Formula & Space group & Method & Volume [A^3/atom] & observed \\
\hline
B2 HfRu & Pm-3m & RPBE & 17 & volume = 16.90 Å³/atom (diffraction) \\
BiCd$_{2}$Cl & R$\bar{3}$m & PBE & 29 & - \\